DFT results

F4LiRh (Cmmm, #65), [010] axis strained uniaxially by +1.2% / AM05 / theoretical lowest direct bandgap 1.285 eV
B5N3PAs (Imm2), +1.5% biaxial strain in the (100) plane / DFT (PBEsol) (remark: doubtful: the gap is so narrow that the bands may be crossed or inverted) / theoretical lowest direct bandgap 0.182 eV
AlO4W (C2/m, #12), (001) biaxial strain, ε = +2% / DD-r2SCANH / theoretical lowest direct bandgap 2.869 eV
Cd2Pb4Se5Te (P-3m1, #164), (0001) biaxial strain, ε = +1.5% / WC / theoretical lowest direct bandgap 0.208 eV
CdZn3S4 (P3m1) / AM05 / theoretical lowest direct bandgap 1.562 eV [observed: Cd0.25Zn0.75S (alloy, P63mc): band gap 3.2 eV (film, optical absorption)]
CsLaSe2 (R-3m, #166) / HSE03 / theoretical lowest direct bandgap 3.080 eV
AsBaMg2P (P3m1, #156) / evGW0@r2SCAN / theoretical lowest direct bandgap 2.694 eV
Pb3SeSn2Te4 (I4mm, #107) / hybrid DFT (HSE06) / theoretical lowest direct bandgap 0.559 eV / harmonic mean of the directional hole effective masses 0.168 m_0
Al4Ga3P6Sb (R3m, #160) / hybrid DFT (HSE06) / theoretical lowest direct bandgap 0.721 eV
α-N3Rb (I4/mcm, #140) / hybrid DFT (HSE06) / theoretical lowest direct bandgap 5.573 eV
BaCl6In2Pb (R3, #146), in the SrIn2PbCl6 lattice / hybrid DFT (HSE06) / theoretical lowest direct bandgap 4.117 eV
AlAsInP (P3m1, #156) / DD-r2SCANH / theoretical lowest direct bandgap 2.179 eV
Cu2GeSSeTe (P2_1, #4) / hybrid DFT (HSE06) / theoretical lowest direct bandgap 0.830 eV
AsRuTe (P2_1/c, #14) / hybrid DFT (HSE06) / theoretical lowest direct bandgap 1.908 eV
WN2 (P-6m2) / DFT (PBEsol) / theoretical lowest direct bandgap 1.412 eV
MgO2Tl2 (R-3m, #166) / HSE06+D3(BJ) / theoretical lowest direct bandgap 1.556 eV